DFT results

Re₂ScO₆ (space group #14) by r2SCAN meta-GGA → volume 11.1 Å³ per atom
CuK₅Sb₂ (space group #166) by r2SCAN meta-GGA → volume 35.8 Å³ per atom
Hf2AlN MAX phase (space group P63/mmc) by HSE06 hybrid DFT → volume 15.7 Å³ per atom
Hf2PSe2 (space group R-3m) by r²SCAN+rVV10 → volume 21.9 Å³ per atom
AuK₂Sb (space group #63) by r²SCAN+rVV10 → volume 32.9 Å³ per atom
AuCu₁₅Si₈Se₁₆S₈ (space group #1) by r²SCANh → volume 19.7 Å³ per atom
Ga₉MgLa₁₀O₃₀ (space group #2) by r2SCAN meta-GGA → volume 11.8 Å³ per atom
K₂S₅ (space group #19) by r²SCAN+rVV10 → volume 25.4 Å³ per atom [measured: volume 26.66 Å³/atom (diffraction)]
SeOF₂ (space group #29) by r²SCAN+rVV10 → volume 15.4 Å³ per atom [measured: volume 16.44 Å³/atom (diffraction)]
Ti₃Fe₉O₁₆ (space group #2) by r²SCAN+U → volume 11.1 Å³ per atom
Ta₂ZnO₆ (space group #60) by r2SCAN meta-GGA → volume 11.3 Å³ per atom [measured: volume 11.32 Å³/atom (diffraction)]
BaSm2S4 (space group Pnma) by r²SCAN+rVV10 → volume 26.5 Å³ per atom [measured: volume 26.47 Å³/atom (diffraction)]